DFT results

crystal	space group	case	functional	remark	result	measured
CaAl₂S₄ (calcium thioaluminate)	R3̄m	-	rVV10	-	conduction-band effective mass 0.26 mₑ	-
Fr₃CsPt₂H₄ (francium cesium platinum hydride)	Amm2	+3% biaxial strain in the (100) plane, other dimensions held	r2SCAN meta-GGA	-	calculated minimum direct band gap 1.582 eV	-
BiCrO₃ (bismuth chromite)	R3̄c	-	rVV10+U	not the ground state	conduction-band effective mass 0.56 mₑ	-
ordered Hf₀.₅Ti₁.₅P	I4mm	-	r2SCAN meta-GGA	-	softest optical mode frequency at q = 0 (negative if unstable) 131.4 1/cm	-
RbCu₃Se₂ (rubidium copper selenide)	P3̄m1	-	DFT (PBEsol)	-	static dielectric constant ε0 8	-
AgCu2PS4	Pmn21	+1.6% biaxial strain in the (001) plane	r2SCAN meta-GGA	-	static dielectric constant ε0 10	-
zircon lutetium vanadate	-	+2.4% uniaxial strain along [001]	DD-r2SCANH	-	calculated minimum direct band gap 5.365 eV	unstrained LuVO4 (I41/amd): band gap 3.79 eV (normal-incidence reflectance maximum)
InGa₃Al₂Sb₆ (indium gallium aluminum antimonide)	C222	-	r2SCAN meta-GGA	-	volume per atom 30 Å^3/atom	-
Y₂La₂TeSe₃At₄	Cm	-	SCAN+rVV10	doubtful	conduction-band effective mass 1.69 mₑ	-
Ta₆BSi₂	P6̄2m	-	r2SCAN+rVV10	-	electronic density of states near the Fermi level (within about 0.2 eV) 0.960 states/eV per atom	-
CdSnS₂ (cadmium tin sulfide)	C2/m	-1.2% biaxial strain in the (001) plane	r2SCAN meta-GGA	-	volume per atom 22 Å^3/atom	-
o-hafnium dioxide	Pca2₁	-2% biaxial strain in the (100) plane	PET-OMAD-S (machine-learned potential)	-	isotropic average of the lattice thermal conductivity tensor at 300 K 11.93 W/(m K); Tr(κL)/3 at 300 K with zero isotopic mass variance 11.97 W/(m K)	unstrained HfO2 (monoclinic, P21/c): thermal conductivity 1.14 W/(m K)
Y₄Au₃Li intermetallic	P4/mmm	+2.4% biaxial strain in the (001) plane, other dimensions held	PET-OMat-S (machine-learned potential)	-	softest optical mode frequency at q = 0 (negative if unstable) 26.87 1/cm	-
ordered In₀.₇₅Ga₀.₂₅	Pm3̄m	on the lattice of Mg3Ga	DFT (PBEsol)	-	electronic density of states near the Fermi level (within about 0.2 eV) 0.444 states/eV per atom; average vF 11.73 10⁵ m/s	-
Cs₂Na₃LiP₂ (cesium sodium lithium phosphide)	Pm	-	HSE06 hybrid DFT	-	calculated band gap 1.1 eV	-
ScTaC₂ (scandium tantalum carbide)	R3̄m	-	PET-OMat-S (machine-learned potential)	-	volume per atom 12 Å^3/atom	-
W₃Fe₅ intermetallic	P4/mmm	at 4.5 GPa	HSE06 hybrid DFT	-	magnetic moment per atom 1.4 μ_B/atom	-
ZnMg₃KPAs₂	Pmm2	-	PET-OMat-S+D3(BJ) (machine-learned potential)	-	Hill shear modulus 18.33 GPa; E_VRH 46.74 GPa; polycrystalline Poisson's ratio ν (Hill average) 0.275; longitudinal sound velocity vl (polycrystalline) 4.242 km/s; transverse wave speed cT in a polycrystalline solid 2.363 km/s; θD^el 276.9 K	-
BeMgGe₂As₄	I4̄	-	MACE-MPA-0 (machine-learned potential)	-	bulk modulus 65 GPa	-
CsO₃Br	R3m	-	DFT (PBEsol)	-	elastic stiffness c33 25.26 GPa; elastic stiffness c44 10.23 GPa; polycrystalline Poisson's ratio ν (Hill average) 0.255; longitudinal sound velocity vl (polycrystalline) 2.704 km/s; transverse wave speed cT in a polycrystalline solid 1.552 km/s; θD^el 190.3 K	-
SiC (carborundum)	P6̄m2	+0.5% uniaxial strain along [11-20]	GFN1-xTB (tight binding)	-	volume per atom 16 Å^3/atom	unstrained SiC (24-layer polytype, R3m): volume 10.37 Å³/atom (diffraction)
Cs₂CaCd₂Te₄ (cesium calcium cadmium telluride)	C2/m	-	HSE06 hybrid DFT	doubtful	conduction-band effective mass 0.25 mₑ	-
LiSb3O4Cl2	Amm2	+3% biaxial strain in the (100) plane	DFT (PBEsol)	without LO-TO splitting	highest-frequency Γ mode without LO–TO splitting 556 1/cm	-
GaAl₂As₃ (gallium aluminum arsenide)	Cmc2₁	on the lattice of GaAl2P3	B3LYP	-	calculated minimum direct band gap 2.750 eV	-